Simulation summary

O7Pb3Si2 in R-3c; PBEsol (remark: without LO-TO splitting); highest-frequency Γ mode without LO–TO splitting 953 1/cm
AlCa2O6Sb in Fm-3m; PBEsol (remark: without LO-TO splitting); highest-frequency Γ mode without LO–TO splitting 877 1/cm
4H-silicon carbide in P6_3mc, initially P63mc; r2SCAN (remark: without LO-TO splitting); highest-frequency Γ mode without LO–TO splitting 929 1/cm [experiment: SiC (3-layer polytype, F-43m): highest zone-centre phonon 795 cm⁻¹ (Raman)]
BiSiTe2Ti2 in P-4m2; rVV10 (remark: without LO-TO splitting); highest-frequency Γ mode without LO–TO splitting 252 1/cm
BaPtSi3 in I4mm, biaxially strained by -1.5% in the (001) plane; r2SCAN (remark: without LO-TO splitting); highest-frequency Γ mode without LO–TO splitting 351 1/cm
Al5CoIrTa in Pmm2; MACE-MPA-0 (machine-learned potential) (remark: without LO-TO splitting); highest-frequency Γ mode without LO–TO splitting 364 1/cm
C9H5N in P-1, at 1 GPa; r²SCAN+D3(BJ) (remark: without LO-TO splitting); highest-frequency Γ mode without LO–TO splitting 3220 1/cm
BeCd4Se3Te2 in Imm2; SevenNet-l3i5 (machine-learned potential) (remark: without LO-TO splitting); highest-frequency Γ mode without LO–TO splitting 414 1/cm